Simulation summary

When ordered Zr0.5Hf0.5S2 in P3m1 is calculated with DFT (PBE), the calculated Eg^dir is 1.584 eV. In experiments on SiO2 (C2221), the volume is 15.08 Å³/atom (diffraction). When orthorhombic tridymite (SiO2) in C2221 is calculated with DFT (PBE), the V/N is 15.7 Å³ per atom. When Au3In2 (P-3m1) is measured, a = 4.537, c = 5.659 Å (X-ray diffraction). When Au3In2 in P-3m1 is calculated with DFT (PBE), the unit-cell edge length a is 4.677 Å, the length of lattice vector c is 5.813 Å, the density is 12.37 g cm⁻³ and the ⟨dNN⟩ is 2.826 Å. We ran MACE-MPA-0 (machine-learned potential) on Sr2ZrNbO6 in P4/mmm and found that its lowest q = 0 optical phonon frequency ν_opt (minus sign if imaginary) is -80.51 1/cm. When PdAuSn8 in C222 is calculated with DFT (PBEsol), the unit-cell edge length a is 6.463 Å, the b-axis length is 11.51 Å, the length of lattice vector c is 6.499 Å, the density is 8.608 g cm⁻³ and the ⟨dNN⟩ is 2.794 Å. When Zn7S2Se5 in R3m is calculated with SevenNet-l3i5 (machine-learned potential) (remark: without LO-TO splitting), the highest optical phonon frequency at Γ is 300 1/cm. We ran GFN1-xTB (tight binding) on Nb2Mo2S5Se3 in P3m1 (+0.8% biaxial strain in the (0001) plane) and found that its DOS within ~0.4 eV of EF is 0.565 states/eV per atom. We ran DFT (PBEsol) on Ba2SrTi3O9 in Pmm2 (remark: doubtful: the cell's symmetry or starting geometry may have kept it from a lower structure) and found that its harmonic mean of the directional hole effective masses is 1.221 m_e. We ran DFT (PBEsol) on MgScGaSnN4 in Pm and found that its incompressibility is 142 GPa. We ran r2SCAN meta-GGA on K2MnFeF6 in P21/m and found that its magnetic moment per atom is 0.00 μB/atom. When Li7NbAs4 in C2/c is calculated with r2SCAN meta-GGA, the mean Nb-site bond distance (CN = 4) is 2.472 Å. When In2CO in Imma is calculated with DFT-LDA, the calculated electronic band gap is 0.00 eV.